Simulation summary

orthorhombic Cd4P2I3 [Pbca] / optB86b-vdW / unit-cell parameter a 12.630 Å / length of lattice vector b 12.967 Å / lattice constant c 12.724 Å; vs lab value: a = 12.654, b = 12.89, c = 12.725 Å (diffraction, on the paper's own axes)
vacancy-ordered double perovskite Cs2TeI6 / optB86b-vdW / unit-cell parameter a 11.664 Å; vs lab value: a = 11.691 Å (single crystal, 293 K, single-crystal X-ray diffraction)
CsCl-type TlCl / PBE+D3 (remark: D3 may have made this false) / unit-cell parameter a 3.917 Å; vs lab value: a = 3.84 Å
Heusler Pd2HfAl [Fm-3m] / HSEsol / unit-cell parameter a 6.343 Å; vs lab value: a = 6.373 Å (polycrystal, powder X-ray diffraction)